We ran LDA on Fe2PtNi (Pmmm, no. 47) (+4.5% biaxial (010) strain at constant perpendicular cell length) and found that its theoretical band gap is 0.00 eV.
We ran PBE on HfSn3O6 (P4/mmm, no. 123) (at 2 GPa) and found that its theoretical band gap is 1.83 eV.
We ran PBEsol on GeSi13 (R3m, no. 160) (+3.6% biaxial (0001) strain at constant perpendicular cell length) and found that its theoretical band gap is 0.36 eV.
We ran BLYP on a sheet of TaSnS4 and found that its theoretical band gap is 0.00 eV.
We ran revPBE on LiAgS2 (Pnnm) (+1.5% uniaxial strain along [001]) and found that its theoretical band gap is 0.37 eV.
We ran PBEsol on WS2 (P6_3/mmc, no. 194) (+3% biaxial (0001) strain at constant perpendicular cell length) and found that its theoretical band gap is 0.66 eV. Experimentally, WS2 (layered van der Waals crystal, P63/mmc) has a band gap of 1.4 eV (300 K, ionic liquid-gated ambipolar transistor transfer curves).
We ran HSE06@PBE on PbCaZr2O6 (I-42m) and found that its theoretical band gap is 4.55 eV.
When ordered Li2CdSn0.5Ge0.5S4 (Pm, no. 6) (at 0.5 GPa) is calculated with PBE, the theoretical band gap is 2.21 eV.
We ran PBEsol on Y2Sc4InN7 (I4mm, no. 107) (shear strain of +1.5% between the [100] and [001] directions) (remark: doubtful: the gap is so narrow that the bands may be crossed or inverted) and found that its theoretical band gap is 0.07 eV.
When BaAg4La (F-43m, no. 216) is calculated with PBE, the theoretical band gap is 0.00 eV.
We ran HSEsol on SrSnS3 (Pnma) (+4.5% uniaxial strain along [100], other dimensions held) and found that its theoretical band gap is 1.65 eV.
When AgAuPb4 (I422) is calculated with LDA, the theoretical band gap is 0.00 eV.
We ran GW (G0W0@PBE) on ordered Ge0.5Si0.5O2 (Cmmm, no. 65) ((001) biaxial strain, ε = +1.5%) and found that its theoretical band gap is 4.73 eV.
We ran PBEsol on KLaTiNbO6 (F-43m, no. 216) (at 2.5 GPa) and found that its theoretical band gap is 0.00 eV.
When InN (P-6m2, no. 187) is calculated with rev-vdW-DF2, the theoretical band gap is 0.00 eV. In the lab, InN (phase not stated) shows a band gap of 0.7 eV (typical value).
We ran GW (G0W0@PBE) on h-BN ((0001) biaxial strain, ε = -0.75%) and found that its theoretical band gap is 4.96 eV. Experimentally, unstrained BN (hexagonal (α-BN), P63/mmc) has a band gap of 6.0 eV (approximate).
When Ba2LuTaO6 (Fm-3m, no. 225) is calculated with HSE06, the theoretical band gap is 5.00 eV.
When La2ScAlO6 (Fm-3m, no. 225) is calculated with HSEsol, the theoretical band gap is 4.42 eV.
We ran HSE06@PBE on ordered AlP0.25As0.5Sb0.25 (Pmm2, no. 25) (+2.4% strain along [100], no Poisson relaxation) and found that its theoretical band gap is 1.43 eV.
We ran r2SCAN on Cr2MoCN2 (Amm2, no. 38) (at 2 GPa) and found that its theoretical band gap is 0.00 eV.
We ran vdW-DF-C09 on ordered K0.25Li0.75H2N (I-4, no. 82) (lattice parameters set to AgLi3H8N4 values) and found that its theoretical band gap is 2.79 eV.
When h-LuFeO3 (P6_3cm, no. 185) ([0001] axis strained uniaxially by -1.6%) is calculated with PBE, the theoretical band gap is 0.00 eV. Experimentally, LuFeO3 (hexagonal, P63cm) has a band gap of 2.0 eV (film, optical transmittance).
We ran B3LYP on ordered Sn0.5Ge0.5Se0.75Te0.25 (P4/mmm, no. 123) and found that its theoretical band gap is 0.00 eV.
When BiSbTe3 (R3m, no. 160) (at 6 GPa) is calculated with PBEsol, the theoretical band gap is 0.00 eV.